{"formula": "tetragonal Cu1 Mg1 O2", "sg": "No. 141", "xc": "GGA-PBEsol", "theoretical band gap [eV]": 0.00}
{"formula": "tetragonal tungsten silicide", "sg": "No. 139", "xc": "PET-OMAD-S (machine-learned potential)", "energy relative to the P6222 structure [meV/atom]": -58.06}
{"formula": "hexagonal close-packed rhenium", "case": "-1.6% [1-100] uniaxial strain", "xc": "EAM (force field)", "remark": "without LO-TO splitting", "highest zone-center phonon frequency [cm-1]": 249}
{"formula": "cubic elemental antimony", "sg": "No. 221", "case": "2 GPa", "xc": "LDA", "density of states within about 0.2 eV of the Fermi level [states/eV per atom]": 0.455, "mean Fermi velocity [10⁵ m/s]": 16.49}
{"formula": "Bi4 Ge1 Sn1 Te8", "case": "2D form, uniaxial strain of +0.75% in the sheet plane, transverse to the shortest primitive vector", "xc": "GGA-PBE", "electron affinity [eV]": 4.38}
{"formula": "rhombohedral Cs1 F2 Na1", "sg": "No. 166", "case": "(0001) biaxial strain, ε = +0.5%", "xc": "GGA-PBE", "energy relative to the unstrained cell [meV/atom]": 0.025, "mean in-plane stress, positive in tension [GPa]": 0.257}
{"formula": "hexagonal zirconium(III) nitride", "sg": "No. 194", "xc": "GGA-PBEsol", "density of states within about 0.2 eV of the Fermi level [states/eV per atom]": 0.371}
{"formula": "karelianite (divanadium trioxide)", "xc": "GGA-PBE", "lattice constant a [Å]": 4.859, "lattice constant c [Å]": 14.33, "density [g/cm³]": 5.096, "mean distance to the nearest neighbour [Å]": 1.972, "shortest distance from O to its first shell of neighbours [Å]": 1.972, "longest distance from O to its first shell of neighbours [Å]": 2.040, "experiment": "a = 4.954, c = 13.989 Å (295 K, powder XRD), density 4.87 g/cm³ (293 K)"}
{"formula": "hexagonal Fe3 Mn3 Sn2", "sg": "No. 187", "xc": "vdW-DF-C09", "density of states within about 0.2 eV of the Fermi level [states/eV per atom]": 0.789, "spin polarisation near the Fermi level [%]": 28.76, "largest spin moment on one atom [μB]": 1.940}
{"formula": "orthorhombic Al1 Ga1 N3 Y1", "sg": "No. 44", "xc": "revPBE", "mean electron effective mass [m_e]": 0.17}
{"formula": "WMoO6", "sg": "P21/m", "xc": "rev-vdW-DF2", "hole mass (harmonic mean over directions) [m_e]": 1.769}
{"formula": "orthorhombic Al1 N2 O1 Ta1", "sg": "No. 69", "xc": "GGA-PBE", "volume [Å³/atom]": 12.2}
{"formula": "PtS2", "sg": "P-3m1", "case": "-1.5% uniaxial strain along [11-20]", "xc": "MACE-MPA-0+D3(BJ) (machine-learned potential)", "remark": "doubtful: it relaxed to a cell whose proportions differ from the given one's by over 8%", "lowest optical phonon at the zone centre (negative if imaginary) [cm⁻¹]": 277.8}
{"formula": "orthorhombic Hf1 O8 Ti2 V1", "sg": "No. 65", "case": "+1.6% [100] uniaxial strain", "xc": "GGA-PBEsol", "net magnetic moment [μB/atom]": 0.08}
{"formula": "Ba2YNbO6", "sg": "Fm-3m", "case": "-1% biaxial strain in the (111) plane", "xc": "GGA-PBEsol", "static dielectric constant": 74.5, "experiment": "unstrained Ba2YNbO6 (Fm-3m): static permittivity 29 (ceramic, 300 K, at 4.9 GHz)"}
{"formula": "tetragonal Hf1 O2 Pb1 S1", "sg": "No. 123", "case": "15 GPa", "xc": "rev-vdW-DF2", "remark": "doubtful", "hole mass (harmonic mean over directions) [m_e]": 0.171}
{"formula": "InAlP2", "sg": "P-4m2", "xc": "GW (G0W0@PBE)", "theoretical smallest direct gap [eV]": 2.307, "experiment": "Al0.5In0.5P (alloy, F-43m): smallest direct gap 2.61 eV (film, 6e+17 carriers per cm³, p-type cladding layer in laser structure, photoreflectance)"}
{"formula": "triclinic Ge1 N4 O1 Se1 Si3", "sg": "No. 1", "case": "(100) biaxial strain, ε = +0.75%", "xc": "PBE0@PBE", "remark": "doubtful: the k-points may have missed a band edge, or a crossing of bands", "theoretical band gap [eV]": 5.70}
{"formula": "tetragonal Hf4 N5 Zr1", "sg": "No. 139", "case": "biaxially strained by +2% in the (001) plane, cell otherwise fixed", "xc": "r²SCAN", "density of states within about 0.2 eV of the Fermi level [states/eV per atom]": 0.317, "energy relative to the unstrained cell [meV/atom]": 18.80, "mean in-plane stress, positive in tension [GPa]": 12.61}
{"formula": "SnSi5", "sg": "Cmc21", "xc": "GFN1-xTB (tight binding)", "remark": "without LO-TO splitting", "highest zone-center phonon frequency [cm-1]": 505}
{"formula": "CsCl-type HfOs", "case": "(111) biaxial strain, ε = -1%", "xc": "GGA-PBE", "remark": "without LO-TO splitting", "highest zone-center phonon frequency [cm-1]": 157}
{"formula": "cadmium dolomite (MgCdC2O6)", "case": "[1-100]–[0001] shear strain: +1.8%", "xc": "WC", "energy relative to the unstrained cell [meV/atom]": 0.480, "shear stress [GPa]": 0.771}
{"formula": "hexagonal Ni10 Sr1 Zr1", "sg": "No. 191", "xc": "GGA-PBEsol", "density of states within about 0.4 eV of the Fermi level [states/eV per atom]": 1.199, "spin polarisation near the Fermi level [%]": -32.70, "largest spin moment on one atom [μB]": 0.355}
{"formula": "rhombohedral Mn3 N1 Sn1", "sg": "No. 166", "case": "(0001) biaxial strain, ε = +2.4%", "xc": "GGA-PBE", "density of states within about 0.4 eV of the Fermi level [states/eV per atom]": 0.662, "largest spin moment on one atom [μB]": 2.465, "energy relative to the unstrained cell [meV/atom]": 10.65, "mean in-plane stress, positive in tension [GPa]": 5.447, "experiment": "unstrained Mn3 N1 Sn1 (Pm-3m): ordered moment 2.5 μB (powder, for Mn, 250 K, neutron diffraction)"}
{"formula": "monoclinic O6 Ti1 Zn2 Zr1", "sg": "No. 12", "case": "(001) biaxial strain, ε = +1%", "xc": "GGA-PBE", "longest distance from O to its first shell of neighbours [Å]": 2.208, "strain normal to the (001) plane [%]": -0.832}
{"formula": "orthorhombic Mo1 S8 V1 W2", "sg": "No. 25", "case": "+2% [001] uniaxial strain", "xc": "GFN1-xTB (tight binding)", "volume [Å³/atom]": 16.8}
{"formula": "PbSiP2", "sg": "P3m1", "case": "at 8 GPa", "xc": "optB88-vdW", "volume [Å³/atom]": 22.5}
{"formula": "NiClI", "case": "sheet", "xc": "LAK", "largest spin moment on one atom [μB]": 1.479}
{"formula": "rutile-type zirconium(IV) oxide", "case": "(100) biaxial strain, ε = -1.2%", "xc": "GGA-PBE", "lattice constant c [Å]": 3.227, "density [g/cm³]": 5.260, "mean distance to the nearest neighbour [Å]": 2.106, "shortest distance from O to its first shell of neighbours [Å]": 2.106, "longest distance from O to its first shell of neighbours [Å]": 2.120, "strain normal to the (100) plane [%]": 1.524, "experiment": "unstrained ZrO2 (baddeleyite, P21/c): density 5.85 g/cm³"}
{"formula": "cubic Ba1 Bi1 Na1 O6 Ti1", "sg": "No. 216", "case": "12 GPa", "xc": "PBE+U", "remark": "doubtful", "hole mass (harmonic mean over directions) [m_e]": 1.274}
{"formula": "hexagonal Ni1 Pt1 Ru2", "sg": "No. 187", "xc": "vdW-DF2", "volume [Å³/atom]": 14.9}
{"formula": "orthorhombic Mo2 Nb1 Se8 W1", "sg": "No. 25", "case": "(010) biaxial strain, ε = +0.75%", "xc": "LDA", "density of states within about 0.4 eV of the Fermi level [states/eV per atom]": 0.335}